Computed values

Experimentally, SnSe2 (CdI2 type, P-3m1) has a smallest direct gap of 1.97 eV (single crystal, 77 K, allowed direct transitions, optical absorption edge). Calculations on SnSe2 (tin diselenide) (No. 227) with HSE06 yield a theoretical min. direct gap of 1.197 eV. With HSEsol, we obtain for CaTi2O5 (Pmmn) a theoretical min. direct gap of 4.735 eV. With SCAN, we obtain for the (001) surface of beta-lithium sulfate (No. 14) (7.9-Å-thick slab) a theoretical min. direct gap of 6.523 eV. With HSEsol, we obtain for InScYN3 (No. 44) a theoretical min. direct gap of 2.644 eV. In experiments on In0.5Al0.5N (alloy, wurtzite, P63mc), the optical gap is 2.56 eV (film, sputtered on sapphire, degenerate n-type 10^20-10^21 cm-3, Burstein-Moss shifted). With PBEsol, we obtain for the (110) surface of ordered In0.5Al0.5N (No. 122) (8.4-Å-thick slab) a theoretical min. direct gap of 0.885 eV. When BiSbSe2Te (tetradymite solid solution, R-3m) is measured, the band gap is 0.3 eV (77 K, scanning tunneling spectroscopy). Calculations on BiSbSe2Te (R3m) with HSE06@PBE yield a theoretical min. direct gap of 0.704 eV. Calculations on the (11-20) surface of PbSn2SeTe2 (No. 156) (4.4-Å-thick slab) with PBEsol yield a theoretical min. direct gap of 1.036 eV. Calculations on the (100) surface of Hf3SiO8 (No. 65) (9.9-Å-thick slab) with PBE0@PBE yield a theoretical min. direct gap of 4.463 eV.